Computed values

Crystal & Space group & Case & Theory & Remark & Result & observed \\
\hline
monoclinic TaScPb$_{2}$S$_{6}$ & C2/m, monoclinic & +0.5% uniaxial strain along [100] & PET-OMat-S (machine-learned potential) & - & volume 23.2 A^3/atom & - \\
rhombohedral antimony & - & +2% biaxial strain in the (0001) plane, other dimensions held & DFT (PBE) & without LO-TO splitting & maximum zone-center phonon frequency (no LO-TO splitting) 141 cm^-1 & unstrained Sb (R-3m): highest zone-centre phonon = 150.8 cm⁻¹ (single crystal, 290 K, femtosecond pump-probe reflectivity) \\
WMo3Se8 & P-6m2 & - & PBE+D3(BJ) & doubtful: the result may have an error that comes from the set-up or the analysis & mean electronic dielectric constant ε$_{∞}$ 13.99 & - \\
Pb2CaTa3O9 & P4/mmm & - & MACE-MPA-0 (machine-learned potential) & without LO-TO splitting & maximum zone-center phonon frequency (no LO-TO splitting) 639 cm^-1 & - \\
Cs4ClBr3 & Cmmm & - & DFT (PBE) & - & CBM effective mass 0.33 mₑ & - \\
monoclinic ordered PdGe$_{0.5}$Si$_{0.5}$ & P2$_{1}$, monoclinic & - & DFT (PBEsol) & - & volume 14.9 A^3/atom & - \\
monoclinic PtHfSe$_{4}$ & C2/m, monoclinic & - & PBE+D3(BJ) & - & average of the 6 shortest interatomic distances from the Hf site 2.659 Å & - \\
trigonal B$_{2}$NP & P3m1, trigonal & - & PET-OMat-S (machine-learned potential) & - & elastic stiffness c44 163.1 GPa; ν$_{H}$ 0.167; calculated Vickers hardness (empirical relation) 27.12 GPa; polycrystalline longitudinal sound velocity 11.96 km/s; polycrystalline shear wave velocity 7.563 km/s; θ$_{D}$^el 1200 K & - \\
monoclinic Ga$_{3}$AsSb$_{2}$ & Cc, monoclinic & P1 order & DFT (PBEsol) & - & formation enthalpy -0.18 eV/atom & - \\
HfTiC2 & P4/mmm & - & MACE-MPA-0 (machine-learned potential) & - & shear modulus (VRH average) 191.0 GPa; VRH Young's modulus 454.7 GPa; elastic stiffness c11 498.3 GPa; elastic stiffness c12 147.0 GPa; elastic stiffness c13 94.39 GPa; elastic stiffness c33 535.8 GPa & - \\
monoclinic ordered Ga$_{0.75}$Al$_{0.25}$As & Cm, monoclinic & -1.5% biaxial strain in the (010) plane & MACE-MPA-0 (machine-learned potential) & - & volume 23.3 A^3/atom & - \\
LiAg2Al & P4/mmm & +1% biaxial strain in the (001) plane & MACE-MPA-0 (machine-learned potential) & - & strain-induced change in total energy 0.638 meV atom⁻¹; average in-plane stress (tensile positive) 0.645 GPa & - \\
cubic HfSr$_{2}$SiO$_{6}$ & Fm-3m, cubic & - & DFT-LDA & - & mean electronic dielectric constant ε$_{∞}$ 4.265; long-wavelength index of refraction (isotropic average) 2.065; birefringence (n$_{e}$ − n$_{o}$) 0.000 & - \\
monoclinic AlBAs$_{2}$ & C2/m, monoclinic & - & r2SCAN+rVV10 & doubtful: it includes the strain energy of another functional's geometry & formation enthalpy 0.11 eV/atom & - \\
Na2Se & P63/mmc & - & DFT (r2SCAN) & - & shear modulus (VRH average) 10.64 GPa; VRH Young's modulus 28.27 GPa; elastic stiffness c11 51.04 GPa; elastic stiffness c12 40.65 GPa; elastic stiffness c13 13.58 GPa & - \\
orthorhombic Cu$_{2}$CsCl$_{3}$ & Cmcm, orthorhombic & +4.5% biaxial strain in the (001) plane & DFT (r2SCAN) & - & distance from Cs to its farthest first-shell neighbor 3.624 Å; relative change in the (001) interplanar spacing -3.256 % & - \\